Simulation summary

At the PBEsol+D3(BJ) level, Ga2SbAs (P-4m2) (+1.5% equibiaxial strain in (100)) shows a calculated bandgap energy of 0.0 eV. When unstrained GaAs0.5Sb0.5 (alloy, F-43m) is measured, the band gap is 0.81 eV.
At the HSE06 level, SnGe2Te3 (P1) (ordered, space group P1, 56% unlike pairs) shows a calculated bandgap energy of 0.4 eV.
According to PBEsol, Sc3AlN4 (P-43m) (uniaxial strain ε = -0.75% along [110]) has a calculated bandgap energy of 2.5 eV.
According to HSE06, GaAl3N4 (P-43m) has a calculated bandgap energy of 4.6 eV. In experiments on Al0.75Ga0.25N (alloy, wurtzite, P63mc), the band gap is 5.25 eV (film, 300 K, deep-UV photoluminescence).